Simulation summary

Task: estimate the B3PW91 result for Se substituting for S (site 1 of 3) in BaSbGaS4 (P21/m) (1 in 16).
Answer: calculated largest E_g near the Fermi energy 3.189 eV and calculated E_LUMO − E_HOMO 3.189 eV

Task: estimate the HISS result for K2O3SW (P-1, no. 2).
Answer: calculated largest E_g near the Fermi energy 5.219 eV and calculated E_LUMO − E_HOMO 5.219 eV

Q: What does SG4 give for CaGa4O7 (C2/c, no. 15)?
A: The calculated largest E_g near the Fermi energy is 2.725 eV and the calculated E_LUMO − E_HOMO is 2.725 eV.

Q: What does DFT-HSE06 give for the neutral V_Se defect (site 7 of 8) in PtS2Se8Sn4 (P3m1, no. 156) (supercell of 45 atoms)?
A: The calculated largest E_g near the Fermi energy is 0.663 eV, the calculated E_LUMO − E_HOMO is 0.663 eV, the total magnetization of the cell is 0.000 μ_B and the highest spin moment of any atom is 0.000 μ_B.

Task: estimate the DD-r²SCANH result for the Sb_Te defect in Cs2F4OTe (Cmcm, no. 63) (1 out of 4) (remark: doubtful).
Answer: calculated largest E_g near the Fermi energy 4.735 eV

Task: estimate the DFT-HSE06 result for Al3Ga3N2P4 (Pm, no. 6).
Answer: calculated largest E_g near the Fermi energy 1.085 eV and calculated E_LUMO − E_HOMO 1.085 eV

Task: estimate the mBJ result for BeP2 (P4_12_12, no. 92).
Answer: calculated largest E_g near the Fermi energy 2.007 eV and calculated E_LUMO − E_HOMO 2.007 eV

Task: estimate the DFT-HSE06 result for C3Si5 (I-42m, no. 121).
Answer: calculated largest E_g near the Fermi energy 0.914 eV and calculated E_LUMO − E_HOMO 0.914 eV

Q: What does DFT-HSE06 give for the Se_Mo defect (site 2 of 2) in α-MoNiO4 (C2/m, no. 12) (1 out of 4)?
A: The calculated largest E_g near the Fermi energy is 3.991 eV, the calculated E_LUMO − E_HOMO is 3.991 eV, the total magnetization of the cell is 8 μ_B and the highest spin moment of any atom is 1.745 μ_B.
Measurements on undoped MoNiO4 (C2/m) find a band gap of 2.2 eV.

Task: estimate the HISS result for K2Li2SSe (P4mm, no. 99).
Answer: calculated largest E_g near the Fermi energy 4.277 eV and calculated E_LUMO − E_HOMO 4.277 eV

Task: estimate the r²SCAN+SOC result for the Hg_Zn defect in Mg2O3Zn (P4_2/mmc, no. 131) (1 out of 8).
Answer: calculated largest E_g near the Fermi energy 2.192 eV and calculated E_LUMO − E_HOMO 2.192 eV

Q: What does r²SCAN+D3(BJ) give for Ge substituting for Si in SiP (P-3m1) (1 in 18)?
A: The calculated largest E_g near the Fermi energy is 0.572 eV and the calculated E_LUMO − E_HOMO is 0.572 eV.
Measurements on undoped SiP (Cmc21) find a band gap of 1.71 eV.

Q: What does r²SCAN+SOC give for the neutral Sc_Al defect (site 2 of 2) in Al2GaN6Sc3 (Pm, no. 6) (supercell of 24 atoms)?
A: The calculated largest E_g near the Fermi energy is 1.165 eV and the calculated E_LUMO − E_HOMO is 1.165 eV.

Q: What does DFT-HSE06 give for Zr substituting for La in LaYO3 (P-6m2) (1 in 6)?
A: The calculated largest E_g near the Fermi energy is 3.136 eV and the calculated E_LUMO − E_HOMO is 0.000 eV.

Q: What does DFT-PBEsol give for the neutral As_Ga defect (next to 3 As and 1 Sb) in AsGaInSb (P1, no. 1) (supercell of 32 atoms)?
A: The calculated largest E_g near the Fermi energy is 0.306 eV and the calculated E_LUMO − E_HOMO is 0.306 eV.

Q: What does evGW0@PBEsol give for the neutral V_Te defect in Se3TeZn4 (Pmm2, no. 25) (supercell of 32 atoms)?
A: The calculated largest E_g near the Fermi energy is 2.545 eV and the calculated E_LUMO − E_HOMO is 2.545 eV.